Crystal	Space group	Case	lab value	Method	Volume per atom [Å^3/atom]
Zr₂Co	I4/mmm	-	Zr2Co (I4/mcm): volume = 18.62 Å³/atom (diffraction)	hybrid DFT (HSE06)	19
Na4Au2PSb	Amm2	-	-	HISS	24
TlPbI₃	R3̄	-	TlPbI3 (Cmcm): volume = 40.81 Å³/atom (diffraction)	hybrid DFT (HSE06)	48
Ag₂CaPbBr₆	R3	-	-	vdW-DF	34
MoWRh₄Cu₂	Cmmm	-	-	vdW-DF3-opt1	14
GaAl₂As₃	I4̄m2	at 2 GPa	-	vdW-DF2	24
RhPt₂Zn	Cmmm	-4.5% biaxial strain parallel to (001)	-	r2SCAN+SOC	14
Sc₃Pd₂Zn₃	P6̄2m	-	-	hybrid DFT (HSE06)	18